formula; space group; system; functional; remark; magnetic moment per atom [μB per atom]; experiment
HgMn3S2Te2; R3m; on the lattice of HgZn3S2Te2; optB88-vdW; -; 1.8; -
MnRhPtSn; No. 216; -; r²SCAN-L; -; 1.1; -
Co3PtAl4; No. 146; -; GGA-PBEsol; -; 0.1; -
NbCo2; Immm; -; PBEsol+SOC; -; 0.5; -
CoNi2In3; No. 123; -; HSE; -; 0.3; -
B20 MnSi; P213; +1.5% biaxial strain in the (001) plane; GGA-PBEsol; -; 0.5; unstrained MnSi (cubic B20, P213): saturation moment per atom = 0.2 μB (single crystal, SQUID magnetometry)
CrGa2S4; No. 164; biaxial ε_∥ = -1.5%, (0001) plane; rVV10; -; 0.3; -
TiFeNiAl; F-43m; -; HSE; doubtful; 0.2; -
L12 FePd3; Pm-3m; +4.5% biaxial strain in the (110) plane, other dimensions held; GGA-PBEsol; -; 1.1; unstrained FePd3 (Cu3Au type, Pm-3m): saturation moment per atom = 1.06 μB (300 K)
Co3NCl2I; No. 6; -; HSE; -; 0.7; -
MnRh2Al3; No. 123; biaxial ε_∥ = +0.75%, (001) plane; LDA (VWN); -; 0.3; -
wolframite-type nickel(II) molybdate; -; uniaxial strain ∥ [100]: +2.4%; rMS-RPBEl; not the ground state; 0.3; -
AgCuF6; No. 148; +2.4% (11-20) biaxial strain, out-of-plane dimension fixed; r²SCAN; -; 0.0; -
Cr5Pb; Cmmm; on the lattice of V5Pb; DFT-LDA; doubtful; 0.3; -
Cu2YBiO6; R3; -; r²SCAN+rVV10; doubtful; 0.0; -
MnPt2Ni2; No. 12; -; HSE; -; 1.4; -
CoRh2In; Fm-3m; -; DFT-LDA; -; 0.7; -
Rh2Ni3; No. 71; biaxial ε_∥ = -1.5%, (100) plane; DFT-LDA; -; 0.0; -
V3Al; No. 223; uniaxial strain ∥ [110]: +0.75%; GGA-PBEsol; -; 0.0; -
TiAu5; No. 65; P = 5 GPa; BLYP; -; 0.1; -
CaPtMnSi2; No. 119; -; GGA-PBEsol; -; 0.3; -
Ti3Cu4; No. 139; uniaxial strain ∥ [001]: -1%; HSE; -; 0.1; -
Gd3AlC; Pm-3m; -2.4% biaxial strain in the (001) plane; r²SCAN; -; 4.2; -
SrCaTi2F10; No. 5; -; r²SCAN; -; 0.1; -